Calculated properties

According to PBEsol, the point defect Se_I (site 4 of 5) in Cs₂Hg₃I₈ (cesium mercury iodide) in P1 (1 of 16 replaced) has a net spin moment of the cell of 1 μB and a largest spin moment on one atom of 0.383 μB.
At the HSE03 level, the (0001) surface plane of hexagonal C40 titanium disilicide (d_slab = 8.7 Å) (remark: doubtful: it includes the strain energy of another functional's geometry) shows a surface energy of 2.01 J/m2.
According to HISS, the (10-11) surface plane of Zr₂N₂Se in P6₃/mmc (d_slab = 6.1 Å) has an ionization potential of 6.81 eV.
According to r²SCAN+SOC, the point defect Au_Ga× (4-fold site) in Ca-Mg-Au-Ga compound Ca₂MgAu₄Ga₃ in P-4m2 (30-site supercell, all Δμ = 0 relative to the elemental phases) (remark: doubtful: it includes the strain energy of another functional's geometry) has a formation energy of 0.15 eV.
According to SevenNet-l3i5+D3(BJ) (machine-learned potential), the point defect V_Se× (site 3 of 5) in Hf₂Zr₂SnSe₁₀ (hafnium zirconium tin selenide) in P-3m1 (45-site supercell, all Δμ = 0 relative to the elemental phases) has a formation energy of 2.79 eV.
At the mBEEF level, Cd₃SbBr₃ in Pm-3m shows a reflectance at 589 nm of 26.95 %, a refractive index at 589 nm of 2.819, an extinction coefficient at 589 nm of 0.923, a refractive index at 193 nm of 1.468 and an extinction coefficient at 193 nm of 1.136.
According to r2SCAN, V₂AlN (vanadium aluminum nitride) in P6₃/mmc has a density of states within about 0.2 eV of the Fermi level of 0.639 states/eV per atom.
According to r2SCAN, a sheet of Nb2MoS6 has a formation energy of -1.11 eV/atom.
According to HSEsol, MgSc₂B₆ (magnesium scandium boride) in P6/mmm has a density of states within about 0.2 eV of the Fermi level of 0.132 states/eV per atom.
According to HSE06, Au substituting for Si in beta-Si3N4 in P63/m (1 in 18) has a calculated widest gap near the Fermi level of 3.079 eV and a calculated gap between filled and empty levels of 1.236 eV. Measurements on undoped Si3N4 (amorphous) find a band gap of 5.0 eV (approximate value).
According to HSE12s, the Ba-Cu-Al-Ga compound Ba₆Cu₃Al₂Ga₁₉ in P2 (dopants far apart) (remark: doubtful) has a density of states within about 0.4 eV of the Fermi level of 0.300 states/eV per atom.
At the HSE06 level, Ni2Ga2Al in P-3m1 shows a density of states within about 0.2 eV of the Fermi level of 0.213 states/eV per atom.
At the PBEsol level, the Au-Zn-In compound Au₄Zn₃In in Pmma (remark: doubtful) shows a density of states within about 0.4 eV of the Fermi level of 0.242 states/eV per atom.
At the PBEsol+D3(BJ) level, an ultrathin sheet of Sn₃GeSSe₇ in Cm (2 monolayers) (remark: doubtful) shows an electron affinity of 5.27 eV.
At the HISS level, a (100) surface slab of Ru-Rh-Pt compound RuRh₄Pt₄ (film thickness ~8 Å, plane indexed on the ordered lattice, Ni replacing the outermost Pt atoms) shows a calculated band gap of 0.00 eV.
At the HISS level, the (0 1 0) surface plane of ZnSr₂GeN in P2₁/m (d_slab = 7.5 Å) shows an ionization potential of 2.74 eV.
According to r2SCAN, the point defect Al_Pt× in Y-Pt-Al compound YPt₂Al in R-3m (32-site supercell, all Δμ = 0 relative to the elemental phases) (remark: doubtful: the cell, or its vacuum, may be too small for this result) has a formation energy of 1.11 eV.
According to PBEsol, Zn₅MgGe₃O₁₂ in P1 has a highest zone-centre vibration of the computed cell of 784.1 cm⁻¹ and an energy of mixing from Zn2GeO4 and Mg2GeO4 in the R-3 structure of -1.056 meV/atom.
According to r2SCAN, a (110) surface slab of Ca-La compound CaLa (around 10 Å thick, {100} surface in the parent cubic setting, substitutional Li on the outermost Ca sites) has a work function of 2.82 eV.
According to MACE-MPA-0 (machine-learned potential), alpha-gallium sesquioxide has a volume of 10.0 Å³/atom. Experimentally, Ga2O3 (C2/m) has a volume of 10.44 Å³/atom (273 K, diffraction).
According to LDA, S substituting for P (site 3 of 7) in Ga6Al2NP7 in R3m (1 in 21) (remark: doubtful: it includes the strain energy of another functional's geometry) has a substitution energy of -0.08 eV.
According to PET-OMAD-S (machine-learned potential), the point defect P_Te (site 1 of 2) in WTa₂Se₄Te₂ in P3m1 (1 of 8 replaced) (remark: doubtful: it includes the strain energy of another functional's geometry) has a substitution energy of 0.31 eV.
At the MACE-MPA-0 (machine-learned potential) level, the La-Sc-Al compound LaSc₂Al₃ in P4/mmm (remark: without LO-TO splitting) shows a highest zone-center phonon of 262 cm-1.
At the PBEsol level, the point defect V_K× in K₂RuBr₆ (potassium ruthenium bromide) in C2/m (36-atom simulation cell) shows a density of states within about 0.4 eV of the Fermi level of 0.486 states/eV per atom, a spin polarisation near the Fermi level of -70.41 %, a net spin moment of the cell of 9 μB and a largest spin moment on one atom of 1.432 μB.
At the mBEEF level, the (10-11) surface plane of β-tantalum heminitride (d_slab = 13.4 Å) shows a work function of 3.61 eV.
At the r2SCAN level, the point defect Li_Mg (next to 1 Ca and 11 Mg) in Ca-Mg compound CaMg₈ in I4/mmm (1 of 24 replaced) shows a lattice constant a of 9.655 Å, a lattice constant c of 4.695 Å, a mean distance from the doped site to its 12 nearest neighbours of 3.217 Å and a change in volume per atom of -0.425 %.
According to N12, SrV3O7 in Pmmn has a largest spin moment on one atom of 0.969 μB.
According to r2SCAN, the Ag-In-Sn compound AgIn₂Sn₂ in I4mm has a lattice constant a of 3.237 Å and a lattice constant c of 23.49 Å.
At the r2SCAN level, Sr₂Pd₆Ge₃ (strontium palladium germanide) in P31m shows a density of states within about 0.4 eV of the Fermi level of 0.470 states/eV per atom.
According to r2SCAN, Nb₂TiSi₅Ge in C2 has a volume of 14.6 Å³/atom.
At the HSE12s level, LaCoPdSb2 in P4/nmm shows a calculated band gap of 0.00 eV.
At the r²SCAN+rVV10 level, Zr3PbO8 in I-42m shows a calculated widest gap near the Fermi level of 2.677 eV and a calculated gap between filled and empty levels of 2.677 eV.